Al₇P₄SbAs₂ in P1, no. 1 by DFT-PBEsol -> atomic volume 22.2 Å³ per atom
Li₂AgI₃ in Cmc2₁, no. 36 by DFT-PBEsol -> atomic volume 32.3 Å³ per atom
Ta₄AlB₁₀ in P6/mmm, no. 191, Nb_Ta center (site 1 of 2), 25% Nb doping by DFT-r2SCAN -> N(E) within ~0.4 eV of EF 0.245 states/eV per atom
HfW₂TiO₈ in Imm2, no. 44, (010) surface, thickness t = 10.2 Å by DFT-r2SCAN -> E_vac − EF 3.87 eV
Y₂IrSi₂, (100)-cut slab, ca. 13 Å thick, in the ordered crystal's own setting, outermost Y sites occupied by La by DFT-r2SCAN -> N(E) within ~0.2 eV of EF 0.558 states/eV per atom
Mg₅VO₆ in C2/m, no. 12, (010) surface, thickness t = 4.5 Å by DFT-HSE06 (remark: doubtful: the k-mesh, or the interpolation on it, may be too coarse) -> E_vac − EF 2.87 eV
ScCr₂Ga₄ in I4/mmm, no. 139, (101) surface, thickness t = 3.9 Å by r2SCAN+rVV10 (remark: doubtful: the cell's symmetry or starting geometry may have kept it from a lower structure) -> N(E) within ~0.2 eV of EF 0.455 states/eV per atom, spin polarization near the Fermi level -4.02 %, maximum atom-resolved spin moment 0.449 Bohr magnetons
BaMgPF in P4/nmm, no. 129, (101) surface, thickness t = 7.8 Å by DFT-r2SCAN -> E_vac − E_VBM 4.50 eV
Pd2Pt6In in Imm2 by DFT-PBEsol -> bulk modulus B 243 GPa
Ca2ScSbO6 in Fm-3m by DFT-PBEsol -> E_f -2.70 eV atom⁻¹
B-Nb₂O₅ by MS-B86bl -> calculated widest DOS gap near the Fermi level EF 2.865 eV, calculated ε(lowest unoccupied) − ε(highest occupied) 2.865 eV [expt.: Nb2O5 (phase not stated): band gap = 3.4 eV (n-type)]
Cu₇In in Fm-3m, no. 225, Mn_Cu center (next to 10 Cu and 2 In), 1-in-28 replacement by DFT-HSE06 -> N(E) within ~0.4 eV of EF 0.201 states/eV per atom, spin polarization near the Fermi level -8.28 %, net magnetic moment of the simulation cell (spin only) 4.592 Bohr magnetons, maximum atom-resolved spin moment 4.334 Bohr magnetons
CuPt-ordered InGaSb2 in R3m, neutral Sb interstitial, 28-atom cell by DFT-PBEsol -> N(E) within ~0.4 eV of EF 0.154 states/eV per atom
LaNiGa in P6₃/mmc, no. 194, (11-20) surface, thickness t = 8.5 Å by PET-OMat-S (machine-learned potential) -> surface energy 1.06 J m-2
MnFe₈Pt₂Pd in Pm, no. 6, v_Fe⁰ center (site 1 of 5), 24-atom supercell, referenced to the pure elements by DFT-HSE06 (remark: not the ground state; doubtful: it includes the strain energy of another functional's geometry) -> formation enthalpy 1.07 eV
ScAg8Zn2 in C2/m, (110) surface, 11.9 Å film by DFT-PBEsol -> E_vac − EF 4.28 eV
Pd4Au3 in Immm, (010) surface, 5.9 Å film by DFT-r2SCAN -> mean NN distance 2.801 Å, film thickness (nucleus to nucleus) 3.988 Å, minimum atomic pair distance r_min 2.776 Å
Ca₃YPt₄ in I4/mmm, no. 139, v_Ca⁰ center (8-fold site), supercell of 32 atoms by DFT-r2SCAN -> N(E) within ~0.4 eV of EF 0.264 states/eV per atom
tetrataenite (NiFe) by DFT-PBEsol -> N(E) within ~0.4 eV of EF 0.834 states/eV per atom, spin polarization near the Fermi level -20.13 %, maximum atom-resolved spin moment 2.556 Bohr magnetons [expt.: NiFe (alloy, Fm-3m): ordered moment = 2.6 μB (for Fe, neutron diffuse scattering)]
W₂AgCuAl₈ in P312, no. 149, Ta_W center (next to 9 Al and 3 Cu), 1-in-6 replacement by r2SCAN+SOC -> substitutional energy -0.28 eV
Lu₂Cu₂Co₂AsP₃ in C2, no. 5 by DFT-PBEsol -> calculated band gap Eg 0.00 eV
Ca2Ag in I4/mcm, (100) surface, 14.8 Å film by DFT-HSE06 -> E_vac − EF 2.60 eV
Cd3Zn5Te8 in Pmm2, neutral Te vacancy (site 5 of 6), 32-atom cell, from the pure elements by PET-OMat-S (machine-learned potential) -> formation enthalpy 2.44 eV
Ta₂Mo₂C₃ in C2/m, no. 12, (010) surface, thickness t = 7.7 Å by DFT-r2SCAN -> E_vac − EF 3.94 eV
PdPtAs₄ in P2₁/c, no. 14 by DFT-PBEsol -> atomic volume 17.9 Å³ per atom
Cu8In3Sn in Cm by DFT-HSE06 -> N(E) within ~0.4 eV of EF 0.161 states/eV per atom
Sc₄SbS₃ in P6₃/mmc, no. 194, Sb_Sc⁰ center (next to 3 S and 3 Sb), supercell of 48 atoms by DFT-r2SCAN -> mean outward displacement of first-shell atoms from the defect site 0.238 Å, maximum host-atom displacement 0.353 Å
Sn₃Ge₃Si₈ in R3m, no. 160 by DFT-HSE06 -> calculated widest DOS gap near the Fermi level EF 0.516 eV, calculated ε(lowest unoccupied) − ε(highest occupied) 0.516 eV
Mg₃Y₃IrZn₂ in P-62m, no. 189, (10-10) surface, thickness t = 6.2 Å by DFT-r2SCAN -> N(E) within ~0.2 eV of EF 0.943 states/eV per atom
Cs₂AcYS₄ in P2/m, no. 10, As_S center (next to 2 Ac and 1 Y), 1-in-16 replacement by SevenNet-l3i5+D3(BJ) (machine-learned potential) -> substitutional energy 3.22 eV
La₈PtPd₅ in I-4, no. 82, v_La⁰ center (next to 2 Pd and 1 Pt), supercell of 28 atoms by MS-PBEl -> N(E) within ~0.4 eV of EF 0.889 states/eV per atom
Sc₂Ni₉Ga in P4/mmm, no. 123, Zn_Ni center (site 3 of 4), 1-in-36 replacement by r2SCAN+rVV10 (remark: doubtful: it includes the strain energy of another functional's geometry) -> substitutional energy -0.16 eV